PBE run on A15 Nb3Sb finished: volume = 19 A^3/atom; vs experimental value: volume 18.24 Å³/atom (diffraction)
CHGNet 0.3.0 (machine-learned potential) run on hexagonal NbB2, biaxially strained by +2% in the (11-20) plane finished: strain energy E_s = 4.573 meV per atom, average in-plane stress (tensile positive) = 2.798 GPa